Simulation summary

Ta3Ag2 (space group I4/mmm)
functional: SCAN
calculated band gap: 0.00 eV

SiO2 (space group P6322, No. 182), -2.4% axial strain in the [0001] direction
functional: PET-OMat-S (machine-learned potential)
volume: 16.1 Å³ per atom
experiment: unstrained SiO2 (P3221): volume 13.03 Å³/atom (diffraction)

W3Se4 (space group P63/m, No. 176)
functional: optB88-vdW
remark: doubtful: it includes the strain energy of another functional's geometry
formation energy: -0.08 eV per atom

Rb2LiAuH6 (space group I4/mmm, No. 139), -0.5% axial strain in the [100] direction
functional: DFT-r2SCAN
remark: doubtful
hole mass (harmonic mean over directions): 0.878 m_e

Ge2SSe (space group Pmn21, No. 31), (010) plane strained biaxially by +1.6%, remaining dimensions unchanged
functional: HSE06@PBE
calculated smallest direct gap: 1.817 eV
experiment: unstrained Ge2SSe (alloy, Pnma): smallest direct gap 1.38 eV (polarised absorption and photoreflectance)

NaLiNb2Te4 (space group P-3m1, No. 164)
functional: DD-r²SCANH
calculated smallest direct gap: 1.431 eV

CS2 (space group P42/mnm, No. 136)
functional: DFT (LDA)
volume: 22.8 Å³ per atom

Cr2Pt2AgAu3 (space group Fmmm, No. 69)
functional: DFT-r2SCAN
density of states within about 0.2 eV of the Fermi level: 0.498 states/eV per atom
spin polarisation near the Fermi level: 73.44 %
shear modulus (Hill average): 50.81 GPa
Young's modulus (Hill average): 137.9 GPa
largest spin moment on one atom: 3.835 μB
Poisson's ratio (Hill average): 0.357

Ca3Co2O6 (space group R-3c)
functional: DFT-PBEsol
net magnetic moment: 0.36 μB per atom
experiment: saturation moment per atom 0.4182 μB (single crystal, 10 K, SQUID magnetometry)

Zr4TiMg5 (space group P4/mmm, No. 123), +2% (001) biaxial strain
functional: PET-OMAD-S (machine-learned potential)
volume: 20.7 Å³ per atom

Fe3PtNi4 (space group C2/m, No. 12), (010) plane strained biaxially by -4.5%, remaining dimensions unchanged
functional: DFT-HSE06
net magnetic moment: 1.55 μB per atom

hexagonal close-packed Lu
functional: DFT (LDA)
density of states within about 0.4 eV of the Fermi level: 1.417 states/eV per atom

CaCdCu4O6 (space group Pmm2)
functional: vdW-DF-cx
density of states within about 0.4 eV of the Fermi level: 0.292 states/eV per atom

Hf2Pt3S5Se5 (space group P3m1)
functional: rev-vdW-DF2
volume: 21.1 Å³ per atom

SrHg2InBi (space group C2/m, No. 12), -1% (010) biaxial strain
functional: DFT-r2SCAN
remark: doubtful
density of states within about 0.2 eV of the Fermi level: 0.183 states/eV per atom

BaLi4Sb2 (space group R-3m, No. 166), shear strain of +6.75% between the [0001] and [11-20] directions
functional: GW (G0W0@r²SCAN)
onset of strong absorption (10 per μm): 2.269 eV
reflectance at 589 nm: 32.09 %
refractive index at 589 nm: 3.610
extinction coefficient at 589 nm: 0.111
refractive index at 193 nm: 1.124
extinction coefficient at 193 nm: 2.128